PBEsol run on Ga4Al2P5As (Pmm2), -1% uniaxial strain along [010] finished: volume = 20.5 Å³ per atom
SevenNet-0 (machine-learned potential) run on Si2GeSn (P3m1), +1% biaxial strain in the (0001) plane finished: volume = 24.8 Å³ per atom
rigid-ion Morse (force field) run on GeSi3O8 (Immm), -1.5% uniaxial strain along [010] finished: volume = 8.6 Å³ per atom
SevenNet-l3i5 (machine-learned potential) run on TiTaSi4 (P21/m) finished: volume = 14.8 Å³ per atom
PET-OMat-S (machine-learned potential) run on ZrTi3O8 (P-4m2), +1.5% uniaxial strain along [110] finished: volume = 12.5 Å³ per atom
r2SCAN run on zinc-blende InP (F-43m) finished: volume = 25.7 Å³ per atom [experimental value: volume 25.41 Å³/atom (diffraction)]
SevenNet-l3i5+D3(BJ) (machine-learned potential) run on LaBiAl2O6 (I-42m) finished: volume = 10.8 Å³ per atom
PET-OMAD-S (machine-learned potential) run on Ti2RuFeO6 (R3), at 1.5 GPa finished: volume = 9.5 Å³ per atom
PET-OMat-S (machine-learned potential) run on Mg6SnSb (Amm2) finished: volume = 23.6 Å³ per atom
PBEsol run on Cd2AsCl (R3m), +2.4% biaxial strain in the (0001) plane finished: volume = 29.5 Å³ per atom
PET-OMat-S (machine-learned potential) run on Sc7V (P-6m2) finished: volume = 23.2 Å³ per atom
PET-OMAD-S (machine-learned potential) run on high-temperature clinoenstatite (MgSiO3) (C2/c), +0.5% uniaxial strain along [100] finished: volume = 10.9 Å³ per atom [experimental value: unstrained MgSiO3 (Pbca): volume 10.41 Å³/atom (diffraction)]